At the r²SCAN+rVV10 level, HgCd2S3 in P3m1, trigonal shows a theoretical band gap of 0.80 eV.

At the hybrid DFT (HSE06) level, IrSbS in Pmn2_1, orthorhombic shows a theoretical band gap of 1.26 eV.

At the DFT (r2SCAN) level, Li2In3 in Cmmm shows a theoretical band gap of 0.00 eV.

According to r²SCAN+rVV10, AgSbI4 in Imma, orthorhombic has a theoretical band gap of 1.15 eV.

According to hybrid DFT (HSE06), CsLuF4 in P2_1/c, monoclinic has a theoretical band gap of 8.06 eV.

According to hybrid DFT (HSE06), NaHfZrN3 in C2/m, monoclinic has a theoretical band gap of 1.49 eV.

At the B3LYP level, KOCN in R3m, rhombohedral shows a theoretical band gap of 6.00 eV.

In experiments on Sr2GaSbO6 (B-site ordered tetragonal double perovskite, I4/m), the band gap is 3.83 eV (powder, 300 K, diffuse reflectance). According to hybrid DFT (HSE06), Sr2GaSbO6 in R-3, rhombohedral has a theoretical band gap of 3.34 eV.

According to hybrid DFT (HSE06), Ti2O3(OH)2·2H2O in Fmm2, orthorhombic has a theoretical band gap of 4.58 eV.

In the lab, Y2O3 (Ia-3) shows a band gap of 5.6 eV (approximate). At the DFT (r2SCAN) level, Y2O3 in Pbcn, orthorhombic shows a theoretical band gap of 4.89 eV.

According to hybrid DFT (HSE06), Cs2Rb3AgSb2 in R-3m, rhombohedral has a theoretical band gap of 1.49 eV.

At the r²SCAN+rVV10 level, CsLi2BAs2 in I4/mmm, tetragonal shows a theoretical band gap of 1.76 eV.

According to hybrid DFT (HSE06), Cs3Pb2Br2Cl5 in I4/mmm, tetragonal has a theoretical band gap of 3.06 eV.

At the hybrid DFT (HSE06) level, BaSn2S2 in P-3m1 shows a theoretical band gap of 0.00 eV.

Measurements on TiO2 (phase not stated) find a band gap of 3.0 eV (298 K). At the hybrid DFT (HSE06) level, TiO2 in P-31m shows a theoretical band gap of 3.38 eV.

According to evGW0, NaLiNb2O6 in R3, rhombohedral has a theoretical band gap of 5.41 eV.